Computed values

Cd3Te2S (P3m1) was studied in r²SCAN+rVV10, where its volume per atom equals 31.2 A^3/atom. Within r2SCAN, AuInSe2 (I-42d) is found to have a volume per atom of 27.6 A^3/atom. Within r2SCAN, NdAuGa3 (I4mm) is found to have a volume per atom of 19.9 A^3/atom. AgAlGeSe<sub>4</sub> (I-4, tetragonal) was studied in r²SCAN+rVV10, where its volume per atom equals 24.8 A^3/atom. SrRhSn<sub>4</sub> (I4/mcm, tetragonal) was studied in r²SCAN+rVV10, where its volume per atom equals 26.3 A^3/atom. NaC<sub>2</sub>N<sub>3</sub> (P2<sub>1</sub>/c, monoclinic) was studied in r2SCAN, where its volume per atom equals 12.4 A^3/atom. Measurements on it find a volume of 12.49 Å³/atom (295 K, diffraction). DyNbO4 (C2/c) was studied in HSE06, where its volume per atom equals 12.2 A^3/atom. Within r2SCAN, BiMgO<sub>3</sub> (P2<sub>1</sub>/c, monoclinic) is found to have a volume per atom of 12.8 A^3/atom.